DFT results

Formula; Symmetry; Case; Theory; Remark; Ionization energy [eV]; experiment
Sr3Mg2Cu2Sb4; P-3m1; (10-11) surface, ending in Cu over Sb, Sr, Mg and Sb, from the bulk band edges; r²SCAN+rVV10; -; 3.4; -
CsAlBr₄; Pnma, no. 62; (1 0 0) surface, terminated by Br over Cs, from the bulk band edges; r²SCAN+rVV10; -; 6.7; -
Ba₃NF₃; P2₁/m, no. 11; (0 0 1) surface, terminated by F over Ba, from the bulk band edges; DFT-r2SCAN; -; 1.9; -
ReO3-type AlF₃; -; (2 1 0) surface, terminated by half a plane of AlF₂ over F, from the bulk band edges; DFT-HSE06; -; 13.2; -
Sr₂MnTiO₆; Fm3̄m, no. 225; (1 1 0) surface, terminated by half a plane of O over Sr₂MnTiO₂, from the bulk band edges; DFT-HSE06; -; 7.2; -
ABW-type LiZnPO₄·H₂O; -; (1 0 0) surface, terminated by H (out of H2O) over OH (out of H2O), O, Zn and PO, from the bulk band edges; DFT-r2SCAN; -; 7.3; -
MgB₉N; R3̄m, no. 166; (0001) surface, terminated by Mg over 3 B, from the bulk band edges; DFT-HSE06; -; 5.6; -
ordered ZnTe₀.₈Se₀.₂; P3m1, no. 156; (101̄0) surface, terminated by Zn₅Te₃Se₂ over Zn₅Te₅, from the bulk band edges; DFT-HSE06; -; 5.5; -
Cs₂B₁₂H₁₂; Fm3̄, no. 202; (1 1 1) surface, terminated by 3 H over Cs, from the bulk band edges; DFT-r2SCAN; -; 6.8; -
Eu(BH₄)₂; Pbcn, no. 60; (0 1 0) surface, terminated by 2 H over Eu, from the bulk band edges; DFT-r2SCAN; -; 3.4; -
SrAu2SnS4; I222; (101) surface, ending in half a plane of Au over S, from the bulk band edges; DFT-HSE06; -; 6.0; -
RbGdTe₄; P4/nbm, no. 125; (0 0 1) surface, terminated by half a plane of Rb over 2 Te, from the bulk band edges; DFT-HSE06; The ionisation energy lies outside the usual range, so it may be wrong; 1.6; -
La₃BO₃N₂; Pnma, no. 62; (0 0 1) surface, terminated by La over O, from the bulk band edges; DFT-r2SCAN; -; 2.9; -
CsVO₂(SeO₃); P2₁, no. 4; (1 0 0) surface, terminated by O over O, from the bulk band edges; DFT-r2SCAN; -; 7.3; -
Ba₃In₂O₅F₂; I4/mmm, no. 139; (0 0 1) surface, terminated by F over Ba, from the bulk band edges; DFT-HSE06; -; 4.0; -
Ag₃PdF₇; Cm, no. 8; (1 0 0) surface, terminated by 2 F over F, from the bulk band edges; DFT-HSE06; -; 7.9; -
Gd₁₁Y₅O₂₄; C2, no. 5; (2 1 1̄) surface, terminated by 3 O over 3 O, 3 O, 3 O and 6 Gd, from the bulk band edges; DFT-HSE06; -; 6.7; -
Ba₄Bi₂O₉; P1̄, no. 2; (1 0 2̄) surface, terminated by O over 2 O, from the bulk band edges; DFT-HSE06; -; 5.3; -
Ba₇In₂Se₆F₈; C2/m, no. 12; (0 0 1) surface, terminated by half a plane of BaF₂ over Ba, from the bulk band edges; DFT-r2SCAN; -; 4.3; -
corundum-type In₂S₃; -; (0001) surface, terminated by In over 3 S, from the bulk band edges; DFT-HSE06; -; 7.2; -
ordered Ga₀.₂₅Al₀.₇₅As; P4̄3m, no. 215; (1 0 0) surface, terminated by Ga (out of GaAl) over 2 As, from the bulk band edges; DFT-r2SCAN; -; 5.2; -
CrO2F2; P21/c; (10-1) surface, ending in O over F, from the bulk band edges; r²SCAN+rVV10; -; 9.2; -
antimonselite (Sb₂Se₃); -; (2 0 1) surface, terminated by Se over Sb, from the bulk band edges; DFT-HSE06; -; 5.5; Sb2Se3 (orthorhombic, Pbnm setting, Pnma): ionisation energy 5.13 eV ((100) face, XPS valence band edge and secondary electron cut-off)
Cs₂PdSb₂; Cmcm, no. 63; (1 1 0) surface, terminated by Cs over Sb and Cs, from the bulk band edges; r²SCAN+rVV10; -; 2.6; -
ordered Hf₀.₅Ti₀.₅O₂; I4̄m2, no. 119; (0 0 1) surface, terminated by O over Ti, from the bulk band edges; DFT-r2SCAN; -; 7.0; -
Y₆ZnGe₂S₁₄; P3, no. 143; (101̄0) surface, terminated by half a plane of Zn over 2 S, from the bulk band edges; DFT-r2SCAN; -; 5.8; -
O3-type NaFeO₂; -; (101̄1) surface, terminated by half a plane of Na over O, from the bulk band edges; r²SCAN+U; -; 4.3; -
MgBeO2; Pna21; (010) surface, ending in O over MgBe, from the bulk band edges; DFT-HSE06; -; 7.1; -
LaYS₃; P2₁/m, no. 11; (1 0 0) surface, terminated by S over Y (out of YS), S (out of YS) and LaS, from the bulk band edges; DFT-r2SCAN; -; 5.5; -
CoAuS₂; R3̄m, no. 166; (011̄2) surface, terminated by S over CoAu, from the bulk band edges; DFT-HSE06; -; 5.9; -
ordered AlAs₀.₅P₀.₅; P4̄m2, no. 115; (0 0 1) surface, terminated by half a plane of Al over P, from the bulk band edges; DFT-HSE06; -; 5.9; -
spinel ZnGa₂O₄; -; (1 0 0) surface, terminated by half a plane of Zn over 2 O, from the bulk band edges; DFT-r2SCAN; -; 6.8; -